First-principles data

At the DFT (PBEsol) level, In₂MgTe₄ (I4̄) (remark: doubtful) shows an ε∞ (isotropic average) of 9.266 and a n_avg (long-wavelength limit, mean over directions) of 3.044.

According to SevenNet-l3i5 (machine-learned potential), KLaRu2O6 (P4/mmm) (-2% biaxial strain in the (100) plane) has a volume of 12.4 Å³ per atom.

According to DFT (PBE), Co₆TaW (P6̄m2) (ε_biax = +1.5% in the (0001) plane) has a mean density of states in a window of roughly ±0.2 eV centred on EF of 1.032 states/eV per atom, an E_strain of 8.207 meV atom⁻¹ and an average in-plane stress (σxx + σyy)/2 (tensile > 0) of 7.388 GPa.

According to DFT (PBE), CaBe2CS (P3m1) (+2.4% biaxial strain in the (0001) plane) has a frequency of the lowest Γ-point optical mode (negative values denote imaginary frequencies) of 168.5 cm^-1 and an ε∞ (isotropic average) of 7.196.

At the r2SCAN meta-GGA level, CdO₂Sn (P4mm) shows a calculated lowest direct band-gap energy E_dir of 1.277 eV.

According to PET-OMat-S (machine-learned potential), Cu₄NbTi (Amm2) (ε_biax = -0.5% in the (001) plane) has a volume of 13.7 Å³ per atom.

At the DFT (PBE) level, Ga₉In₂N₁₂Y (P1) shows a volume of 12.9 Å³ per atom.

At the r2SCAN meta-GGA level, Nb3Mo3C4 (P4mm) shows an a of 3.133 Å, a unit-cell parameter c of 12.53 Å, a density of 8.296 g/cm³, a ⟨dNN⟩ of 2.104 Å, a shortest center-to-vertex distance in the C coordination polyhedron of 2.049 Å and a first-shell C bond distance (max.) of 2.216 Å.

According to DFT (PBE), O₆Pb₂SnTi (P4/mmm) (remark: without LO-TO splitting) has a maximum zone-center phonon frequency (no LO-TO splitting) of 702 cm^-1.

At the EAM (force field) level, CoFeNi₂ (Pmm2) shows a polycrystalline shear modulus in the Voigt-Reuss-Hill approximation of 63.63 GPa, a Young's modulus (Voigt–Reuss–Hill average) of 168.6 GPa, a Poisson's ratio (Hill) of 0.325, a speed of sound (longitudinal, polycrystalline) of 5.324 km/s, a transverse acoustic velocity vT in polycrystalline form of 2.713 km/s and a θD from elastic constants of 405.2 K.

At the TPSS level, C₂TaV (R3̄m) shows a mean density of states in a window of roughly ±0.2 eV centred on EF of 0.413 states/eV per atom and an avg. Fermi velocity vF of 4.906 10⁵ m/s.

When unstrained SeZn (F-43m) is measured, the band gap is 2.7 eV (bulk). At the HSE06@PBE level, zinc-blende SeZn (ε_biax = +2% in the (111) plane) shows a calculated energy gap of 1.87 eV.

According to DFT-LDA, AsB₃Sb₂ (Imm2) (ε_biax = -1.5% in the (001) plane) has a calculated lowest direct band-gap energy E_dir of 1.327 eV.

At the optB86b-vdW level, W3VS5Se3 (P3m1) (remark: doubtful: it includes the strain energy of another functional's geometry) shows a ΔHf of -0.85 eV/atom.

According to DFT (PBEsol), Al₂Ga₂GeO₈ (Cm) (+2% [001] uniaxial strain) has a first-shell O bond distance (max.) of 2.090 Å and a ⟨ε⊥⟩ of -0.691 %.

Experiment gives unstrained TiMn2 (P63/mmc) a volume of 13.27 Å³/atom (diffraction). At the MACE-MPA-0 (machine-learned potential) level, TiMn2 (P63/mmc) (-1.2% biaxial strain in the (0001) plane) shows a volume of 12.5 Å³ per atom.